First-principles data

compound & symmetry & case & method & remark & theoretical electronic band gap [eV] & experiment \\
\hline
m-lithium metazirconate(010) surface & - & 13.6 Å film & r²SCAN & - & 3.4 & bulk Li2ZrO3 (C2/c): smallest direct gap = 5.5 eV (powder, UV-vis diffuse reflectance) \\
ZrSnS4 & Imma & - & HSE & - & 1.1 & - \\
monoclinic Al3GaN4 & #6 & - & GW (G0W0@PBEsol) & - & 4.8 & Al0.75Ga0.25N (alloy, wurtzite, P63mc): band gap = 5.25 eV (film, 300 K, deep-UV photoluminescence) \\
orthorhombic CN2Nb2Ta & #71 & - & GGA-PBE & - & 0.0 & - \\
hexagonal LiMgP(10-10) surface & #189 & 5.7 Å film & HSE06@PBE & - & 1.0 & bulk LiMgP (cubic MgAgAs type (C1b, half-Heusler), F-43m): band gap = 2.3 eV (powder, 300 K, UV-Vis diffuse reflectance) \\
ZnSiN2 & P3m1 & (11-20) surface, 9.1 Å film & GGA-PBEsol & - & 1.1 & - \\
CuNbO3 & R-3c & - & rev-vdW-DF2 & - & 0.3 & CuNbO3 (monoclinic, C2/m): band gap = 2.0 eV \\
HfZrSi2 & Pmc21 & - & GGA-PBEsol & - & 0.0 & - \\
rhombohedral AlGaO6Sc2 & #146 & - & r²SCAN & - & 5.2 & - \\
rhombohedral Al2AsSb(11-20) surface & #160 & 6.3 Å film & PBEsol+D3(BJ) & doubtful: the gap is so narrow that the bands may be crossed or inverted & 0.1 & - \\
hexagonal FeNi(11-20) surface & #187 & 8.6 Å film & r²SCAN & - & 0.0 & - \\
PbGeSi6C6Sn2 & Pm & - & LDA & - & 0.0 & - \\
tetragonal Cs2FI & #127 & - & HSE & - & 4.3 & - \\
tetragonal HfO8TiZr2 & #82 & - & GGA-PBEsol & - & 3.4 & - \\
monoclinic AlGaS3(001) surface & #12 & 6.8 Å film & PBE+D3 & - & 2.1 & - \\
monoclinic Co4HfSi4Zr & #12 & - & WC & - & 0.0 & - \\
Al3InP4 & P-43m & - & GGA-PBE & - & 1.8 & - \\
3R-tungsten disulphide & #160 & - & HSE06@PBE & - & 1.4 & optical gap = 2.07 eV (3R) \\
tetragonal CdMg2O4Zn & #99 & - & HSE06@PBE & - & 1.8 & - \\
ZnSe (zinc(II) selenide) & - & slab model of the (110) surface, about 8 Å thick, with S for the outermost Se & HSE & - & 3.1 & - \\
LiInS2 & - & (11-20) film, about 8 Å thick (on the ordered crystal's own axes), with Te for the outermost S & HSE06@PBE & - & 2.8 & - \\
GaAlPSb & R3m & (11-20) surface, 8.3 Å film & GGA-PBE & - & 1.0 & - \\
CrSb2Ti & - & slab model of the (10-10) surface, about 14 Å thick, with P for the outermost Sb & GGA-PBEsol & - & 0.0 & - \\
V2F3Br3 & - & sheet & rVV10 & - & 0.0 & - \\